Within GGA-PBEsol, GaIn2SeTe2 (space group P3m1, No. 156) (-3% biaxial strain in the (0001) plane) is found to have a volume of 26 Å³ per atom.

N8Sn3Zr3 (space group R3, No. 146) was studied in r²SCAN, where its volume equals 16 Å³ per atom.

Within SevenNet-l3i5+D3(BJ) (machine-learned potential), C2HfSi (space group P63mc, No. 186) is found to have a volume of 13 Å³ per atom.

Within GGA-PBEsol, ordered InP0.25As0.25Sb0.5 (space group Cm, No. 8) (+2% biaxial strain in the (001) plane) is found to have a volume of 31 Å³ per atom.

Al4PAs2Sb (space group Pm) (-2.25% biaxial strain in the (010) plane) was studied in PET-OMAD-S (machine-learned potential), where its volume equals 23 Å³ per atom.

Ta2NbVO10 (space group Pm) was studied in MACE-MPA-0 (machine-learned potential), where its volume equals 12 Å³ per atom.

ordered In0.5Ga0.5Te (space group I4/mcm, No. 140) (+0.8% uniaxial strain along [001]) was studied in PET-OMAD-S (machine-learned potential), where its volume equals 28 Å³ per atom.

Within MACE-MPA-0 (machine-learned potential), MgCdSn2O6 (space group R3) (+1% biaxial strain in the (0001) plane) is found to have a volume of 13 Å³ per atom.

Within SevenNet-l3i5 (machine-learned potential), CoCu (space group Pm-3m, No. 221) is found to have a volume of 12 Å³ per atom.

GeNiPtSi (space group Pmn21, No. 31) (-1.5% uniaxial strain along [010]) was studied in MACE-MPA-0 (machine-learned potential), where its volume equals 15 Å³ per atom.

Within r2SCAN+rVV10, GeSiZr (space group F222, No. 22) is found to have a volume of 17 Å³ per atom.

In experiments on Zn2V2O7 (C2/m) at ambient pressure, the volume is 12.71 Å³/atom (diffraction). Within CHGNet 0.3.0+D3(BJ) (machine-learned potential), β-Zn2V2O7 (space group C2/m) (at 3 GPa) is found to have a volume of 12 Å³ per atom.